compound	symmetry	functional	remark	result	experimental value
Ag$_{4}$Br$_{5}$Cu	R3m	DFT-HSE06	-	calculated direct gap E$_{g}$^dir 2.00 eV	-
LiCu2Ge	Fm-3m	DFT-r2SCAN	-	width of the transparency window above the lowest plasmon 0.09 eV; hyperbolic window width ΔE 0.00 eV; C*$_{ab}$ 52; perceptual lightness L* 59; a* value 49; yellowness (b*) -17	-
pyrite-type GeN$_{2}$	-	r2SCAN+rVV10	-	compression modulus 280 GPa	bulk modulus 284 GPa
N$_{4}$O$_{3}$Si$_{3}$Y$_{2}$	P$\bar{4}$2$_{1}$m	MPB, on r2SCAN with the gap of HSE06	-	smallest centre-to-centre separation of a waveguide pair at λ = 532 nm 957 nm	-
Mg$_{3}$MnO$_{4}$	R$\bar{3}$m	r2SCAN+U	-	G-modulus 112 GPa; Young's modulus 273 GPa	-
Cu$_{2}$F$_{2}$H$_{3}$KO$_{8}$P$_{2}$	C2/m	r2SCAN+U+rVV10	-	atomic volume 10.8 Å³/atom	-
Ba$_{3}$Se$_{7}$Th	Imm2	strained cells' stresses (r2SCAN+rVV10)	-	AMSET input longitudinal modulus 72 GPa	-
Hf$_{2}$SbSc	P4$_{2}$/mmc	DFT-PBEsol	-	ρ$_{calc}$ 10.33 g/cc; ΔE vs. competing phases 208 meV per atom; density of states at the Fermi level 0.96 per eV per atom	-
Ba$_{2}$P$_{2}$Zn	Ibam	r2SCAN+rVV10	-	atomic volume 28.2 Å³/atom	-
In$_{4}$S(310) surface	I4/m	r2SCAN+rVV10	-	surface energy per unit area 0.30 J/m^2	-
Ti2CS	P63/mmc	r2SCAN, from the Fermi surface	-	mean plasma energy ħω_p 2.72 eV	-
BeCdS$_{2}$	Pna2$_{1}$	strained cells' stresses (r2SCAN+rVV10)	-	AMSET input longitudinal modulus 124 GPa	-
P$_{4}$Pd	P2$_{1}$/c	DFT-r2SCAN	-	ΔE$_{f}$ -0.25 eV per atom	-
NaInNb(PO4)3	R3c	DFT-r2SCAN	-	net magnetization 0.00 μB per atom	-
GeScTe$_{4}$(021) surface	Cmc2$_{1}$	r2SCAN+D4	-	surface energy per unit area 0.21 J/m^2	-
Fe$_{2}$S$_{4}$Sn	Pnma	DFT-r2SCAN	-	cutoff MFP giving half of the total lattice thermal conductivity at 300 K by the BTE with the r2SCAN meta-GGA 9.7 nm; proportion of heat-carrying phonon scattering due to four-phonon interactions in an r2SCAN BTE calculation at 300 K 17.9 %; r2SCAN lattice thermal conductivity for 50 nm grains normalized to the bulk value at 300 K 82.7 %	-
CaPdIn2	Cmcm	DFT-r2SCAN	-	r2SCAN plasma frequency 4.87 eV; r2SCAN resistivity of a square wire of width 8 nm at 300 K 25.5 μΩ·cm; phonon-limited resistivity at 77 K from the Ziman formula (r2SCAN) 3.14 μΩ·cm; τ$_{Drude}$ (300 K, r2SCAN) 13.1 fs; temperature coefficient of the phonon-limited resistivity at 300 K in r2SCAN 0.347 % per K; maximum-to-minimum directional resistivity ratio from the r²SCAN functional 1.80	-
KLaNaNbO$_{5}$	P4/nmm	DFT-HSE06	-	net magnetization 0.00 μB per atom	-
CoGe$_{3}$Ho	Cmmm	DFT-r2SCAN	-	ρ$_{ph}$(300 K) along the best-conducting direction (r2SCAN) 41.51 μΩ·cm	-
NdCuO2	R-3m	DFT-r2SCAN	-	ΔE$_{f}$ -2.44 eV per atom	-
Cu2SnTe3	Imm2	r2SCAN+rVV10	-	ΔE$_{f}$ -0.15 eV per atom	Cu2SnTe3 (phase not stated): formation enthalpy -118.7 kJ/mol (298 K, EMF)
CuLaO$_{2}$	P3m1	DFT-r2SCAN	-	net magnetization 0.00 μB per atom	-
O$_{6}$Pd$_{3}$Sr	Cmmm	DFT-HSE06	-	net magnetization 0.00 μB per atom	-
MgO$_{3}$V	Cmcm	DFT-r2SCAN	the magnetic order is undecided	maximum local moment m$_{max}$ 0.72 Bohr magnetons; μ$_{0M}$ 0.17 T; min(E$_{non}$-FM) − E$_{FM}$ 0.0 meV per magnetic atom	-